Computed values

Rh$_{18}$Zn$_{10}$SiB$_{8}$ in P4/mbm, tetragonal by DFT (r2SCAN) => shear modulus 88 GPa, Young's modulus 232 GPa
SmBi2O4Cl in P4/mmm by DFT (r2SCAN) => volume 17.2 Å³ per atom [experimental value: volume 16.90 Å³/atom (diffraction)]
PrTiSbO$_{6}$ in P312, trigonal by hybrid DFT (HSE06) (remark: without spin-orbit coupling) => complexity factor of the electrons in HSE06 1.1, electron mass in HSE06, in the lightest direction 0.75 mₑ, electron mass in HSE06, in the heaviest direction 2.91 mₑ, least vertical distance from the electrons' band to the next, near its edge, in HSE06 0.76 eV, assured complexity factor of the electrons in HSE06 1.1, assured density-of-states mass of the electrons in HSE06 1.08 mₑ
Pd8As2Te in C2/m, (100) surface by RPA, on RPBE's structures => adsorption energy of H in the RPA -0.64 eV
TmRuP in P-62m, hexagonal by DFT (r2SCAN) => volume 16.3 Å³ per atom
Rb2WF6 in I4/mmm by r²SCAN+U => shear modulus 5 GPa, Young's modulus 13 GPa
FeB-type MnB, (211) slab by DFT (r2SCAN) => surface energy 2.68 J/m²
LiBaAs in P-6m2, hexagonal, (10-12) slab by r²SCAN+rVV10 (remark: may be polar) => surface energy 0.75 J/m²
Na6MgZr3Si2O8(PO4)4 in P1 by r²SCAN+rVV10 => bulk modulus 81 GPa
Hf20VAg3Sn12 in P-31m by DFT (r2SCAN) => calculated band gap 0.00 eV
ZrPdIn2 in Cmcm by DFT (r2SCAN) => calculated band gap 0.00 eV
Ag$_{2}$FeSnSe$_{4}$ in Pmn2$_{1}$, orthorhombic by DFT (r2SCAN) => volume 26.3 Å³ per atom